* BN (space group P-6m2): non-SCC DFTB+LJ (tight binding) (remark: doubtful) hole eff. mass (directional harmonic avg.) 0.967 m_0
* Al3Pb (space group Pm-3m): PBE B_0 50 GPa
* Li2Sn (space group P63/mmc), in the unit cell of Ti2Sn: PBE mean density of states in a window of roughly ±0.2 eV centred on E_F 0.287 states/eV per atom
* Ca2N (space group R-3m), under biaxial strain of -1.5% in the (0001) plane: PBEsol lowest ω_opt(Γ) (< 0 if imaginary) 175.3 1/cm
* MgZnTe2 (space group P-4m2): PBEsol length of lattice vector a 4.398 Å, length of lattice vector c 6.317 Å, mass per unit volume 4.687 g cm⁻³, mean nearest-neighbour distance 2.679 Å, minimum first-shell distance around Mg 2.768 Å, longest center-to-vertex distance in the Mg coordination polyhedron 2.768 Å
* wurtzite AlP (space group P63mc): PW91 theoretical direct gap E_g,dir 2.426 eV [observed: AlP (phase not stated): smallest direct gap = 3.62 eV (77 K)]
* MgCN2 (space group R-3m), under biaxial strain of -1.2% in the (0001) plane: r²SCAN out-of-plane strain ε_⊥ for the (0001) orientation 0.358 %
* ZnO (space group F-43m), +4.5% biaxial strain in the (111) plane: HSE06@PBE theoretical direct gap E_g,dir 2.172 eV [observed: unstrained ZnO (zinc blende, F-43m): band gap = 3.27 eV]
* CaAl2Si2-type BaMg2As2: HSE06@PBE theoretical energy band gap 1.70 eV
* TaSiC2 (space group P-6m2): PBE mean density of states in a window of roughly ±0.2 eV centred on E_F 0.431 states/eV per atom
* hexagonal La2O2S (space group P-3m1), under biaxial strain of +1.6% in the (0001) plane: LAK electron effective mass m* 1.00 m_0
* Zr4CN3 (space group P4/mmm): PW91 V/N 12.4 Å³/atom
* MgZnSe2 (space group P3m1), +2% biaxial strain in (0001), no Poisson relaxation: HSE06@PBE theoretical energy band gap 2.45 eV
* fluorite-type PtSn2 (space group Fm-3m): PET-OMAD-S (machine-learned potential) polycrystalline longitudinal elastic wave velocity v_l 3.230 km/s, transverse acoustic velocity v_T in polycrystalline form 1.156 km/s, Debye temperature from elastic wave velocities 138.8 K
* rutile-type SiO2, +2% strain along the [110] axis, no transverse cell relaxation: GW (G0W0@PBE) theoretical energy band gap 7.91 eV [observed: unstrained SiO2 (P42/mnm): optical gap = 8.75 eV (single crystal, 290 K, optical absorption threshold)]
* ZnSiN2 (space group R-3m), -1% biaxial strain in the (11-20) plane: PBEsol length of lattice vector c 14.73 Å, mass per unit volume 6.004 g cm⁻³, mean nearest-neighbour distance 1.964 Å, minimum first-shell distance around N 1.895 Å, longest center-to-vertex distance in the N coordination polyhedron 1.916 Å, out-of-plane strain ε_⊥ for the (11-20) orientation 0.461 %
* Ti2AlN (space group P63/mmc), +2.4% biaxial strain in the (0001) plane, other dimensions held: PBEsol mean nearest-neighbour distance 2.278 Å, minimum first-shell distance around Al 2.852 Å, longest center-to-vertex distance in the Al coordination polyhedron 3.036 Å
* AlBP2 (space group P3m1): RPBE hole eff. mass (directional harmonic avg.) 0.412 m_0
* NbRu2Al (space group P4/mmm): PBEsol (remark: without LO-TO splitting) maximum zone-center phonon frequency (no LO-TO splitting) 330 1/cm
* Li4ZnCd3As4 (space group P-43m): PBEsol transverse acoustic velocity v_T in polycrystalline form 2.576 km/s, Debye temperature from elastic wave velocities 316.5 K
* GaAlAs2 (space group P3m1): WC theoretical energy band gap 0.63 eV
* YSeH (space group P-6m2), +2.4% strain along the [11-20] axis, no transverse cell relaxation: PBEsol mean nearest-neighbour distance 2.434 Å, minimum first-shell distance around Se 2.907 Å, longest center-to-vertex distance in the Se coordination polyhedron 2.950 Å
* PtAl2 (space group P-3m1): PBEsol mean density of states in a window of roughly ±0.2 eV centred on E_F 0.344 states/eV per atom, average v_F 7.106 10⁵ m/s, Drude plasma energy ħω_p averaged over directions 6.432 eV, Drude plasma frequency for light polarized in the basal plane 6.109 eV, intraband plasma energy for polarisation parallel to the c axis 7.032 eV, (ρλ)_avg over directions 10.70 10⁻¹⁶ Ω m²
* MoSeTe (space group R3m): HSE06@PBE theoretical energy band gap 0.97 eV